DFT results

* La(SH)₂Br in P2₁/m: r²SCAN field gradient Vzz (La) 3.52 ×10²¹ V/m², field gradient's asymmetry (La) 0.71, quadrupole coupling size (La) 17.5 MHz, highest NQR line (La) 3.55 MHz, field gradient Vzz (Br) -6.43 ×10²¹ V/m², field gradient's asymmetry (Br) 0.83
* FePd2Pt9 in P4/mmm: r²SCAN states at the Fermi level 1.13 per eV per atom
* Tl₂PbTe₂ in R-3m: r2SCAN+rVV10 volume 34.4 Å³/atom
* Mg3AgGa2 in P4/mmm: r²SCAN bulk modulus 59 GPa
* ZrCoZn₂ in Cmcm: r²SCAN mean Bader charge (Zr) 1.46 e, mean Bader charge (Co) -0.83 e, mean Bader charge (Zn) -0.31 e
* Sr2Pt6AlP in R-3m: r²SCAN quadrupole coupling size (Al) 16.2 MHz, highest NQR line (Al) 4.87 MHz, field gradient Vzz (P) 1.45 ×10²¹ V/m², field gradient's asymmetry (P) 0.00
* Pd₆Au₃Te in P2₁/m: r²SCAN mean Bader basin volume (Pd) 15.5 Å³, mean Bader basin volume (Au) 17.7 Å³, mean Bader basin volume (Te) 18.9 Å³
* BaHg₂F₆ in P-31m: r2SCAN+SOC valence spin splitting 0.00 meV, valence spin splitting coefficient α 0.00 eV Å, conduction spin splitting 0.00 meV, conduction spin splitting coefficient α 0.00 eV Å
* Y₃Si₂S₈Br in C2/c: r²SCAN volume 22.1 Å³/atom
* Ag₂RhF₈ in C2/m: r²SCAN electrons per atom (filled shells, Ag 4d) 9.4, band centre from the valence band top (filled shells, Ag 4d) -2.52 eV, electrons per atom (filled shells, Rh 4d) 6.6, band centre from the valence band top (filled shells, Rh 4d) -3.50 eV, electrons per atom (filled shells, F 2p) 5.5, band centre from the valence band top (filled shells, F 2p) -3.72 eV
* La₄Cu₃MoO₁₂ in P2₁/m: r2SCAN+U volume 14.9 Å³/atom [observed: La4Cu3MoO12 (Pm): volume = 14.90 Å³/atom (153 K, diffraction)]
* Zr₄AuGaC₂ in P-6m2: r²SCAN formation energy -0.79 eV/atom
* Sc₂GaGe₂ in Immm: r²SCAN interband ε2 (3 eV) 15, interband ε2 (5 eV) 9.4
* SnSb₂F₈ in C2/m: r2SCAN+rVV10 mean Bader charge (Sn) 1.70 e, mean Bader charge (Sb) 2.26 e, mean Bader charge (F) -0.78 e
* CuNiMnSe₃ in P2₁/m: r2SCAN+rVV10 formation energy -0.41 eV/atom
* C₂H₆MnO₆ in P2₁/c: r2SCAN+U+rVV10 energy above hull 89 meV/atom, density 2.07 g/cm³